Within BLYP, cubic Laves phase Pt2La is found to have an average volume per atom of 22 A^3/atom. In experiments on Pt2La (Fd-3m), the volume is 19.58 Å³/atom (diffraction).

MnSiO3 clinopyroxene was studied in revPBE+D3, Reuss's bound, as under hydrostatic pressure (remark: D3 may have made this false), where its bulk modulus B0 equals 48 GPa. Experiment gives MnSiO3 (P21/c) a bulk modulus of 102 GPa (clinopyroxene P21/c).

Within r²SCAN, corrected for spin-orbit coupling, rhombohedral BiI3 is found to have a computed bandgap of 1.6 eV. As measured, it has a band gap of 1.73 eV (trigonal layered, bulk).

Within PBE0, AlV2C MAX phase is found to have an effective isotropic shear modulus μ of 148 GPa, a Young's modulus of a randomly oriented polycrystal of 356 GPa, an aggregate Poisson's ratio of 0.204, a second-order elastic constant C11 of 388 GPa, a second-order elastic constant C12 of 83.9 GPa and a second-order elastic constant C13 of 126 GPa. When AlV2C (P63/mmc) is measured, the shear modulus is 116 GPa (polycrystal, ultrasonic speeds of sound), the Young's modulus is 283 GPa (211 MAX phase) and the Poisson's ratio is 0.2 (211 MAX phase).

cubic SnNb3 was studied in vdW-DF3-opt2, where its formation energy per atom equals -0.2 eV per atom. Experiment gives NbSn0.3333 (alloy, Pm-3n) a formation enthalpy of -21.59 kJ/mol (298 K, Knudsen effusion mass spectrometry at high temperature).

rutile NiF2 (P42/mnm) was studied in LAK, where its average volume per atom equals 11 A^3/atom. Experiment gives it a volume of 11.12 Å³/atom (diffraction).

Within RPBE, half-Heusler CoHfSb is found to have an effective isotropic shear modulus μ of 78.6 GPa, a Young's modulus of a randomly oriented polycrystal of 197 GPa, an aggregate Poisson's ratio of 0.252, a second-order elastic constant C11 of 257 GPa, a second-order elastic constant C12 of 69.8 GPa and a second-order elastic constant C13 of 69.8 GPa. Measurements on CoHfSb (F-43m) find a Young's modulus of 192 GPa (sound velocities).

Within r²SCAN, CsSnI3 (Pnma) (remark: it relaxed far from the starting structure) is found to have a formation energy per atom of -1.1 eV per atom.

D03 Fe3Si was studied in RPBE, where its net magnetization equals 1.3 μ_B/atom. In the lab, it shows a saturation moment per atom of 1.27 μB (D0_3, 6.5 K, bulk, prepared at 800 C).

Within PBE0, tetragonal Pb2CsBr5 (I4/mcm, No. 140) is found to have a bulk modulus B0 of 12 GPa. In the lab, it shows a bulk modulus of 11.5 GPa (tetragonal layered, high-pressure diffraction).

Within r²SCAN, Gd2Ba3P4S16 (Pbcn, No. 60) is found to have a spin moment at the Gd site of 6.98 μ_B.

SnCu2Tl2S4 (Ibam, No. 72) was studied in BEEF-vdW, where its computed bandgap equals 0.6 eV. When it is measured, the band gap is 1.4 eV (powder).

D022 Al3Ti (I4/mmm, No. 139) was studied in PBEsol, where its average volume per atom equals 16 A^3/atom.

MnBaF4 (Cmc21, No. 36) was studied in RPBE, where its formation energy per atom equals -3.1 eV per atom.

β-Ge3N4 (P63/m, No. 176) was studied in r²SCAN, where its formation energy per atom equals -0.1 eV per atom. When Ge3N4 (phase not stated) is measured, the formation enthalpy is -15.1 kcal/mol, or -0.0935 eV/atom (298 K).

Within vdW-DF2, sursassite Mn2Al3Si3O14H3 is found to have a formation energy per atom of -2.5 eV per atom.

Within r²SCAN+rVV10, potassium blue bronze (Mo10K3O30) is found to have a formation energy per atom of -2.2 eV per atom.

AlV4S8 (F-43m) was studied in PBE0, where its net magnetization equals 0.5 μ_B/atom.

CuCrO2 (R-3m) was studied in vdW-DF2 (remark: in its own antiferromagnetic order), where its net magnetization equals 0.0 μ_B/atom.

KTP-type RbTiO5As was studied in LDA (remark: of the electrons alone, at long wavelengths), where its index of refraction equals 1.98 and its birefringence Δn equals 0.132. Experimentally, it has a refractive index of 1.811 (orthorhombic, single crystal, at 1064 nm, middle principal value) and a size of the birefringence of 0.0782 (at 1064 nm).

USi3 (Pm-3m, No. 221) was studied in optB86b-vdW, where its net magnetization equals 0.0 μ_B/atom.

perovskite CoHoO3 was studied in revPBE, where its formation energy per atom equals -2.1 eV per atom.

Within r²SCAN, Ta2Rb3AsS11 (Cc, No. 9) is found to have a lattice constant a of 14.632 Å, a lattice parameter b of 13.120 Å, a c-axis lattice parameter of 9.728 Å and an angle β between lattice vectors a and c of 98.72 °.

Within r²SCAN, CdI2-type PdTe2 is found to have a cohesive energy per atom of 3.22 eV per atom.

Within HSEsol, C11b CuHf2 is found to have a formation energy per atom of -0.1 eV per atom.

rutile (TiO2) was studied in r²SCAN (remark: of the electrons alone, at long wavelengths), where its birefringence Δn equals 0.231. Experimentally, it has a size of the birefringence of 0.287 (rutile, at 589 nm).

tetragonal GaAgS2 was studied in rev-vdW-DF2, where its effective isotropic shear modulus μ equals 18.5 GPa, its Young's modulus of a randomly oriented polycrystal equals 50.7 GPa, its aggregate Poisson's ratio equals 0.369, its second-order elastic constant C11 equals 85.0 GPa, its second-order elastic constant C12 equals 57.5 GPa and its second-order elastic constant C13 equals 56.3 GPa. When GaAgS2 (I-42d) is measured, the shear modulus is 19 GPa, the Young's modulus is 52 GPa, the Poisson's ratio is 0.37, the C11 is 87.9 GPa (chalcopyrite, Brillouin scattering), the C12 is 56 GPa (average of published measurements) and the C13 is 59.2 GPa (tetragonal, single crystal, 298 K).

Within rVV10, AlGdO3 perovskite is found to have an average volume per atom of 11 A^3/atom. In the lab, it shows a volume of 10.38 Å³/atom (295 K, diffraction).

Within revTPSS, zinc-blende CuBr is found to have a bulk modulus B0 of 48 GPa. As measured, CuBr (F-43m) has a bulk modulus of 38.7 GPa.

Within r²SCAN, Ti2La2O7 (P21, No. 4) is found to have a lattice constant a of 7.784 Å, a lattice parameter b of 5.564 Å, a c-axis lattice parameter of 13.078 Å and an angle β between lattice vectors a and c of 98.57 °. When it is measured, a = 7.81, b = 5.55, c = 13.02 Å (X-ray diffraction, on the paper's own axes).

Within PBE0, rock-salt CaSe (Fm-3m, No. 225) is found to have an effective isotropic shear modulus μ of 34.8 GPa, a Young's modulus of a randomly oriented polycrystal of 85.0 GPa, an aggregate Poisson's ratio of 0.220, a second-order elastic constant C11 of 111 GPa, a second-order elastic constant C12 of 20.1 GPa and a second-order elastic constant C13 of 20.1 GPa.

hcp Cd (P63/mmc, No. 194) was studied in SCAN, where its effective isotropic shear modulus μ equals 24.9 GPa, its Young's modulus of a randomly oriented polycrystal equals 64.5 GPa, its aggregate Poisson's ratio equals 0.296, its second-order elastic constant C11 equals 136 GPa, its second-order elastic constant C12 equals 50.4 GPa and its second-order elastic constant C13 equals 36.8 GPa. In experiments on it, the shear modulus is 24.132 GPa (cast), the Young's modulus is 55 GPa (close-packed hexagonal), the Poisson's ratio is 0.31 (hcp, 300 K, approximate), the C11 is 121.2 GPa (single crystal), the C12 is 39.5 GPa (hexagonal, single crystal, 300 K) and the C13 is 40.6 GPa (single crystal, 298 K).